First-principles data

Within v2-sregTM, Cd1 Na1 P1 (P-6m2, #187) (remark: doubtful: the gap is so narrow that the bands may be crossed or inverted) is found to have a computed band gap Eg of 0.12 eV.
As measured, S2 V1 (P-3m1) has a highest zone-centre phonon of 390 cm⁻¹ (powder, 5 K, far-infrared absorption in a CsI pellet). S2 V1 (R3m, #160) was studied in rVV10 (remark: without LO-TO splitting), where its highest phonon wavenumber at q = 0 (without LO–TO splitting) equals 391 cm⁻¹.